Computed values

| Formula | Symmetry | lab value | Functional | Remark | Formation energy per atom [eV per atom] |
|---|---|---|---|---|---|
| monoclinic Bi$_2$Sc$_4$SeTe$_8$ | No. 8 | - | r2SCAN+rVV10 | doubtful: it includes the strain energy of another functional's geometry | -1.04 |
| trigonal AsGaInSb | No. 156 | - | PET-OMAD-S (machine-learned potential) | - | -0.16 |
| tetragonal Si$_2$Zr$_3$ | No. 127 | formation enthalpy = -385 kJ/mol (298 K) | DFT-r2SCAN | - | -0.93 |
| orthorhombic ordered Hf$_{0.75}$Zr$_{0.25}$O$_2$ | No. 65 | - | DFT-r2SCAN | - | -3.82 |
| rhombohedral CoCu$_4$Pt | No. 166 | - | DFT-PBEsol | - | 0.55 |
| monoclinic CoGePdSi | No. 6 | - | DFT-PBEsol | doubtful: it includes the strain energy of another functional's geometry | -0.44 |
| Ge2Bi2Te5 | R3m | Ge2Bi2Te5 (P-3m1): formation enthalpy = -0.2418 eV/atom (powder, 298 K, EMF of concentration cells) | DFT-PBE | doubtful: it includes the strain energy of another functional's geometry | -0.15 |
| beta-MoSi2 | P6222 | MoSi2 (I4/mmm): formation enthalpy = -137 kJ/mol, or -0.474 eV per atom (give or take 0.016, at 298 K, by combustion calorimetry) | DFT-r2SCAN | - | -0.44 |
| BaSrPb2O6 | P4/mmm | - | DFT-PBE | - | -1.63 |
| monoclinic ordered W$_{0.125}$Mo$_{0.875}$ | No. 10 | - | MACE-MPA-0 (machine-learned potential) | - | 0.00 |
| trigonal Fe$_2$NiPd | No. 156 | - | PET-OMat-S (machine-learned potential) | - | 0.06 |
| GaAl5Sb6 | P3m1 | - | DFT-PBEsol | - | -0.11 |
| trigonal CNTaV | No. 156 | - | SCAN | doubtful: it includes the strain energy of another functional's geometry | -0.73 |
| monoclinic Al$_3$N$_8$Ta$_3$ | No. 6 | - | SevenNet-l3i5 (machine-learned potential) | - | -1.12 |
| orthorhombic AlLaO$_3$ | No. 74 | La2Al2O6 (R-3c): formation enthalpy = -3588 kJ/mol, or -3.7185 eV/atom (298 K) | optB88-vdW | - | -3.67 |
| monoclinic Au$_{10}$NiO$_{12}$Pb$_3$ | No. 5 | - | PBE+U | - | -0.61 |
| orthorhombic AgRe$_2$ | No. 69 | - | LAK | doubtful: it includes the strain energy of another functional's geometry | 0.49 |
| orthorhombic ordered WS$_{1.5}$Se$_{0.5}$ | No. 31 | - | SCAN | doubtful: it includes the strain energy of another functional's geometry | -0.76 |
| trigonal Hf$_2$O$_6$Th | No. 162 | - | DFT-PBEsol | doubtful: two programs disagree under PBEsol | -3.57 |
| trigonal ordered SnS$_{1.6}$Se$_{0.4}$ | No. 156 | - | PBE+D3(BJ) | - | -0.51 |
| LuIn3O6 | Cm | - | DFT-PBE | - | -2.03 |
| TlAg2I3 | Cmcm | - | r2SCAN+rVV10 | doubtful: it includes the strain energy of another functional's geometry | -0.58 |
| monoclinic As$_3$GaIn$_2$ | No. 8 | - | LAK | doubtful: it includes the strain energy of another functional's geometry | -0.43 |
| tetragonal Cu$_3$Ru | No. 123 | - | DFT (LDA) | - | 0.19 |